When Ni8GaGe2 [Immm] is calculated with DFT-r2SCAN, the lattice constant a is 3.676 Å, the lattice constant b is 6.377 Å, the lattice constant c is 10.86 Å, the density is 8.931 g/cm³ and the mean distance to the nearest neighbour is 2.397 Å. We ran DFT-PBEsol on Sr₃PbO₄ [Pm3̄m, cubic] and found that its hole mass (harmonic mean over directions) is 0.161 m_e, its shear modulus (Hill average) is 54.39 GPa, its Young's modulus (Hill average) is 137.3 GPa, its elastic constant C11 is 185.1 GPa and its elastic constant C12 is 52.03 GPa. In experiments on unstrained Si (diamond, Fd-3m), the highest zone-centre phonon is 520.2 cm⁻¹ (single crystal, 298 K, Raman scattering). We ran Stillinger-Weber (force field) on Si [C2/m, monoclinic] (biaxially strained by +2.4% in the (010) plane) (remark: without LO-TO splitting) and found that its highest zone-center phonon frequency is 578 cm⁻¹. When CaCu₂Sn₂ [I4/mmm, tetragonal] is calculated with DFT (LDA) (remark: doubtful: it includes the strain energy of another functional's geometry), the formation energy is -0.31 eV per atom. We ran v2-sregTM on VNbGe₂ [P6̄m2, hexagonal] (at 5 gigapascals) and found that its density of states within about 0.2 eV of the Fermi level is 0.607 states/eV per atom, its mean Fermi velocity is 2.618 10⁵ m/s, its spin polarisation near the Fermi level is 37.03 % and its largest spin moment on one atom is 1.654 μB. We ran PET-MAD-S 1.6 (machine-learned potential) on NbNiGe [Pnma] (-2% biaxial strain in the (001) plane) and found that its volume is 13.9 Å³ per atom. We ran rVV10 on Pb₃GeSe₄ [R3̄m, rhombohedral] and found that its formation energy is -0.32 eV per atom. When ordered Sr₀.₅Ca₀.₅Te₂ [P4/nbm, tetragonal] is calculated with TASK, the theoretical band gap is 0.80 eV. When SiF4 (I-43m) is measured, the volume is 15.83 Å³/atom (diffraction). We ran vdW-DF2 on SiF₄ [Fdd2, orthorhombic] and found that its volume is 15.3 Å³ per atom. When NaYSn2O6 [P4/mmm] is calculated with DFT-PBEsol, the hole mass (harmonic mean over directions) is 1.574 m_e. When Hf₇AlC₂N₂ [Pmm2, orthorhombic] (biaxially strained by +1.5% in the (001) plane) is calculated with DFT-r2SCAN, the lattice constant a is 3.316 Å, the lattice constant b is 7.699 Å, the lattice constant c is 7.310 Å, the density is 11.82 g/cm³, the mean distance to the nearest neighbour is 2.190 Å and the shortest distance from Al to its first shell of neighbours is 2.010 Å. We ran DFT-PBEsol on La₂Fe₂O₃S₂ [I4/mmm, tetragonal] (+2.4% strain applied along the [110] axis) and found that its net magnetic moment is 0.86 μB per atom. When InAl₃NSb₃ [Pmm2, orthorhombic] is calculated with DFT-r2SCAN, the formation energy is -0.12 eV per atom. When NaCaLuH₆ [P6̄, hexagonal] ((112̄0) plane strained biaxially by +1.6%, remaining dimensions unchanged) is calculated with BEEF-vdW (remark: doubtful), the hole mass (harmonic mean over directions) is 1.491 m_e. As measured, PVO4 (Cmcm) has an ordered moment of 0.8 μB (for V, 2 K, neutron powder diffraction). We ran DFT-HSE06 on CrVO4-type PVO₄ (up-up-down-down antiferromagnetic order) and found that its largest spin moment on one atom is 1.875 μB. When Co0.25Pt0.75 (Pm-3m) is measured, the saturation moment per atom is 0.7 μB. When CoPt₃ [Cmmm, orthorhombic] is calculated with DFT (LDA), the net magnetic moment is 0.68 μB per atom. When CdSn3S3Te [R3m] (on the lattice of CdZn3S3Te) is calculated with DFT-r2SCAN, the density of states within about 0.2 eV of the Fermi level is 0.488 states/eV per atom. We ran r²SCAN+D3(BJ) on orthorhombic HgO (+0.75% strain applied along the [100] axis) and found that its theoretical smallest direct gap is 1.757 eV. When Ag6Sn [R-3m] is calculated with optB88-vdW, the density of states within about 0.2 eV of the Fermi level is 0.270 states/eV per atom. When SrCuO₂ [Cmcm, orthorhombic] (+2% strain applied along the [010] axis) is calculated with DFT-r2SCAN, the net magnetic moment is 0.25 μB per atom. We ran vdW-DF2 on ZrNb₂ReS₈ [P3m1, trigonal] (strained +2.25% in shear between [11̄00] and [112̄0]) and found that its density of states within about 0.4 eV of the Fermi level is 0.598 states/eV per atom. When CoSnCl6 [R-3] is calculated with MN15, the theoretical band gap is 5.10 eV. Measurements on C31H27NO (P1) find a = 7.284, b = 9.462, c = 18.426 Å (single crystal, single-crystal X-ray diffraction, on the paper's own axes). We ran rVV10 on C31H27NO [P1] (+1.2% biaxial strain in the (100) plane) and found that its lattice constant a is 7.061 Å, its lattice constant b is 9.411 Å, its lattice constant c is 18.47 Å, its density is 1.294 g/cm³, its mean distance to the nearest neighbour is 1.143 Å and its shortest distance from N to its first shell of neighbours is 1.474 Å. When NiNb₂S₄Se₂ [C2/m, monoclinic] (strained +1.2% in shear between [001] and [010]) is calculated with HISS, the theoretical band gap is 0.00 eV. In the lab, UHg2 (P6/mmm) shows a formation enthalpy of -3.9 kcal/mol. We ran DFT (LDA) on UHg₂ [P6/mmm, hexagonal] and found that its formation energy is 0.10 eV per atom. When Ti₅Mo₄Ir [P4/mmm, tetragonal] is calculated with DFT-r2SCAN, the density is 8.749 g/cm³, the mean distance to the nearest neighbour is 2.713 Å, the lattice constant a is 3.121 Å, the lattice constant c is 15.88 Å and the mean distance from the Ir site to its 8 nearest neighbours is 2.714 Å. When a freestanding sheet of ordered GeSe₀.₅Te₀.₅ is calculated with DFT-PBEsol, the theoretical smallest direct gap is 0.721 eV. When Cu₂BiScSe₄ [Amm2, orthorhombic] is calculated with DFT-PBEsol, the volume is 24.3 Å³ per atom. When BaGa2B2O7 [R32] is calculated with LAK (remark: doubtful: it includes the strain energy of another functional's geometry), the formation energy is -2.59 eV per atom. When NaCl-type GaTe (+1% strain applied along the [110] axis) is calculated with DFT (LDA), the density of states within about 0.2 eV of the Fermi level is 0.413 states/eV per atom, the mean Fermi velocity is 11.12 10⁵ m/s, the energy relative to the unstrained cell is 0.362 meV/atom and the uniaxial stress, positive in tension is 0.527 GPa. We ran DFT-HSE06 on MoNi₅Al₄ [P4/mmm, tetragonal] (biaxially strained by +1% in the (001) plane) and found that its theoretical band gap is 0.00 eV. We ran rMS-RPBEl on RhCo₂Cu₂Al [Imm2, orthorhombic] and found that its density of states within about 0.2 eV of the Fermi level is 0.741 states/eV per atom, its spin polarisation near the Fermi level is -43.38 % and its largest spin moment on one atom is 1.775 μB.